Simulation summary

ordered Al₀.₅Ga₀.₅ (P4/mmm), 4 GPa / DFT (PBE) / mean magnitude of the group velocity on the Fermi surface 14.97 10⁵ m/s
CuBiCl4, sheet / DFT (PBEsol) / valence band maximum below the vacuum level 4.98 eV
Ta₂CuAl (Pmmm) / DFT (PBE) / aggregate compressional wave velocity VP 4.670 km s⁻¹ / isotropic aggregate VS 2.396 km s⁻¹ / elastic Debye temperature θD 317.1 K
ordered Hf₀.₅Zr₀.₅O₂ (P4̄m2), ε_biax = -0.75% in the (001) plane / DFT (PBEsol) / cell volume per atom 10.9 Å³/atom
ZrSiC2 (P3m1) / SevenNet-0 (machine-learned potential) / Voigt–Reuss–Hill shear modulus 57.38 GPa / modulus of elasticity (Hill average) 156.5 GPa / elastic constant C11 292.0 GPa / elastic constant C12 133.2 GPa / elastic constant C13 137.0 GPa / elastic constant C33 322.5 GPa
CaMgNH (I4̄m2), cell parameters taken from CaMgNF / r2SCAN meta-GGA / electron effective mass m* 0.45 m_e
ordered In₀.₅Al₀.₅P (F4̄3m) / PBE+D3(BJ) / formation energy from the elements -0.36 eV per atom
ordered Ge₀.₂₅Si₀.₇₅O₂ (Immm), ε_biax = +0.75% in the (001) plane / DFT (PBEsol) / longest Si–X distance (X = first-shell neighbor) 1.864 Å / out-of-plane strain normal to (001) -0.223 %
cubic KTaO₃, initially R3c / r2SCAN meta-GGA / volumetric mass density 6.975 g/cm^3 / ⟨dNN⟩ 2.164 Å / a 3.996 Å / shortest interatomic distance involving Ta 1.998 Å; vs observed: density = 7.013 g/cm³ (perovskite type, X-ray cell volume), a = 3.989 Å (perovskite, cubic, 298 K)
TiNbO₄ (P4̄2₁m) / DFT (PBE) (remark: doubtful) / N(E) within ~0.4 eV of EF 0.517 states/eV per atom / spin polarization P close to the Fermi level 26.38 %
PbGeAs₂ (R3m) / DFT (PBE) / N(E) within ~0.2 eV of EF 0.156 states/eV per atom / mean magnitude of the group velocity on the Fermi surface 3.441 10⁵ m/s
C15 KBi₂ / r2SCAN meta-GGA / a 9.541 Å / volumetric mass density 6.991 g/cm^3 / ⟨dNN⟩ 3.567 Å / shortest K–X distance (X in the first shell) 3.955 Å / longest K–X distance (X = first-shell neighbor) 4.131 Å; vs observed: a = 9.501 Å (C15)
RhNi₃CuAl₅ (P4mm) / SevenNet-0 (machine-learned potential) / formation energy from the elements -0.67 eV per atom
ordered Cs₂Hf₀.₅Ti₀.₅Cl₆ (R3̄m), 8 GPa / HSEsol / calculated VBM–CBM gap 3.45 eV
Ba₂Hf₂P₃Br₃ (P6̄m2) / PET-OMat-S (machine-learned potential) / cell volume per atom 28.4 Å³/atom
GeSiN2O (Cc), +3% biaxial strain in the (001) plane / DFT (PBE) / longest O–X distance (X = first-shell neighbor) 1.803 Å / out-of-plane strain normal to (001) -0.854 %
BeMg₃Hg₃S₇ (R3m), ε_biax = +1.5% in the (0001) plane / DFT-LDA / a 4.005 Å / c-axis length 67.61 Å / volumetric mass density 4.817 g/cm^3 / ⟨dNN⟩ 2.384 Å / shortest S–X distance (X in the first shell) 2.054 Å / longest S–X distance (X = first-shell neighbor) 2.512 Å
Sr₂ZrNbO₆ (P4/mmm), cell parameters taken from Sr₂ZrVO₆ / WC / density of states at the Fermi energy 0.218 states/eV per atom
cubic Si₃N₄ / MACE-MPA-0 (machine-learned potential) / Voigt–Reuss–Hill shear modulus 275.8 GPa / modulus of elasticity (Hill average) 646.3 GPa / structural energy difference relative to the P63/m form 151.9 meV/atom; vs observed: shear modulus = 148 GPa (γ, spinel, nanoindentation), Young's modulus = 583.8 GPa (cubic spinel (gamma), ceramic, Brillouin scattering)
Na2Ca3Te4 (P-43m) / DFT-LDA / cell volume per atom 38.6 Å³/atom
ordered Sn₀.₅Ge₀.₅O₂ (Cmmm), strained +2.25% in shear between [010] and [001] / PBE0@PBE / calculated minimum direct band gap 3.071 eV
KLaZr₂O₆ (P4/mmm) / DFT (PBE) / Voigt–Reuss–Hill shear modulus 82.80 GPa / modulus of elasticity (Hill average) 210.9 GPa / elastic constant C11 285.2 GPa / elastic constant C12 68.03 GPa / elastic constant C13 93.78 GPa / elastic constant C33 319.7 GPa
In₄Ga₂Se₅S, 2D form, in-plane strain: -0.75%, biaxial / DFT (PBEsol) (remark: doubtful) / EA 4.19 eV
WC-type NbN / DFT-LDA / N(E) within ~0.2 eV of EF 0.124 states/eV per atom / structural energy difference relative to the I41md form -29.49 meV/atom
ordered W₀.₇₅Mo₀.₂₅Se₂ (Pmm2), ε_biax = +1% in the (010) plane / optB88-vdW / calculated minimum direct band gap 1.152 eV
ScInAlN₃ (Imm2) / DFT (PBEsol) / a 3.102 Å / lattice parameter b 4.478 Å / c-axis length 9.312 Å / volumetric mass density 5.875 g/cm^3 / ⟨dNN⟩ 2.125 Å
ZrNb₂N₃ (I4/mmm) / DFT-LDA / N(E) within ~0.2 eV of EF 0.429 states/eV per atom
anatase TiO₂ (I4₁/amd), uniaxial [001] strain of -2.25%, laterally clamped / GFN1-xTB (tight binding) / calculated minimum direct band gap 1.751 eV; vs observed: unstrained TiO2 (anatase, I41/amd): smallest direct gap = 3.5 eV
Pb2GeSiO8 (C2/m) / DFT (PBE) / Pb-site bond length averaged over the 6 nearest neighbours 2.175 Å
AgSb2Au (Cmmm), at 4.5 GPa / DFT (PBE) / cell volume per atom 22.3 Å³/atom
RhAgCd₂ (Fm3̄m), cell parameters taken from AuAgCd₂ / DFT-LDA / N(E) within ~0.2 eV of EF 0.470 states/eV per atom / mean magnitude of the group velocity on the Fermi surface 7.031 10⁵ m/s
InAlSb2 (P-4m2) / revTPSS / cell volume per atom 32.1 Å³/atom